Calculated properties

PET-MAD-S 1.6 (machine-learned potential) run on ZnCuS2 in P3m1, #156, +2% biaxial strain in the (0001) plane finished: volume = 19 Å³/atom
r2SCAN meta-GGA run on AlTi3Si in Pm-3m, #221 finished: volume = 19 Å³/atom
GGA-PBEsol run on Ti4GeSi7 in C2, -1.5% uniaxial strain along [001] finished: density of states within about 0.4 eV of the Fermi level = 0.337 states/eV per atom, energy relative to the unstrained cell = 4.063 meV/atom, uniaxial stress, positive in tension = -6.269 GPa
TPSS run on PtNa2O2 in Immm, #71, +2.4% biaxial strain in the (001) plane finished: theoretical band gap = 1.4 eV
GGA-PBE run on Fe4Pt3Pd in Cmmm finished: net magnetic moment = 1.6 μB/atom
MACE-MPA-0 (machine-learned potential) run on Li7InO4 in C2/m, #12 finished: volume = 13 Å³/atom
DFT-LDA run on Bi2Pd4ZrCa in R-3m, #166 finished: density of states within about 0.2 eV of the Fermi level = 0.255 states/eV per atom
GGA-PBE run on cubic SrHfO3 in Pm-3m finished: bulk modulus = 163 GPa
r2SCAN meta-GGA run on hexagonal close-packed Zn, at 5 GPa finished: volume = 14 Å³/atom; vs measured: Zn (P63/mmc) at ambient pressure: volume = 15.21 Å³/atom (diffraction)
GGA-PBE run on Y in P63/mmc, at 6 GPa finished: volume = 29 Å³/atom
MACE-MPA-0 (machine-learned potential) run on Zn5V4 in I4/mmm, #139, -1.6% biaxial strain in the (001) plane finished: volume = 14 Å³/atom; vs measured: unstrained Zn5V4 (I4/mmm): volume = 14.22 Å³/atom (diffraction)
SCAN run on Ge6SeTe5 in Cm, #8, -1% biaxial strain in the (001) plane finished: energy relative to the unstrained cell = 1.134 meV/atom, mean in-plane stress, positive in tension = -0.647 GPa
MACE-MPA-0 (machine-learned potential) run on Nb3ZrHf2N6 in P3m1, #156 finished: volume = 11 Å³/atom
GFN1-xTB (tight binding) run on WSe3 in P6/mmm finished: density of states within about 0.4 eV of the Fermi level = 0.521 states/eV per atom, energy relative to the P4/ncc structure = 293.4 meV/atom
PBE0@PBE run on Ge2SiN4 in R3m, #160 finished: theoretical smallest direct gap = 3.893 eV
SCAN run on InAg2Mg in Fm-3m, #225 finished: theoretical band gap = 0.0 eV
PBE+D3(BJ) run on In2SeS in P-6m2 finished: hole mass (harmonic mean over directions) = 0.181 m_e
DFT-LDA run on diamond-cubic Ge in Fd-3m, #227 finished: volume = 22 Å³/atom; vs measured: volume = 22.63 Å³/atom (diffraction)
PET-OMat-S (machine-learned potential) run on Sn3GeTe3Se in R3m, #160, -3% biaxial strain in the (0001) plane finished: energy relative to the unstrained cell = 6.831 meV/atom, mean in-plane stress, positive in tension = -1.204 GPa
PBE+U run on MnNa4K2O5 in Cmcm, #63 finished: largest spin moment on one atom = 3.150 μB
MACE-MPA-0 (machine-learned potential) run on NbTi2N3 in C2/m, #12 finished: bulk modulus = 267 GPa
MS2 run on zincblende InN finished: formation energy = 0.1 eV/atom; vs measured: InN (P63mc): formation enthalpy = -4.8 kcal/mol (298 K)
PBE+D3(BJ) run on ZrCl4 in P2/c (remark: doubtful) finished: mean electron effective mass = 3.06 m_e
DFT-LDA run on cubic perovskite TiBaO3 (remark: doubtful) finished: hole mass (harmonic mean over directions) = 1.180 m_e